DFT results

With rev-vdW-DF2, we obtain for Se3Te2 [Cc] (+3.6% biaxial strain in the (001) plane) a calculated minimum vertical band gap of 0.993 eV. When Te0.4Se0.6 (alloy, P3121) is measured, the band gap is 1.25 eV (film, transmittance and reflectance).
With HSE06, we obtain for trigonal ordered Mg0.375Hg0.125Zn0.5Te [P3m1] a calculated minimum vertical band gap of 1.450 eV and a hole effective mass (harmonic mean over directions) of 0.327 m_e.
Calculations on orthorhombic carbon ditelluride [Pbcn] (P = 1 GPa) with HSE06+D3(BJ) yield a calculated minimum vertical band gap of 0.765 eV and a hole effective mass (harmonic mean over directions) of 0.203 m_e.
Calculations on rhombohedral Pb3Sn2SSe4 [R3m] with HSE06 yield a calculated minimum vertical band gap of 0.351 eV.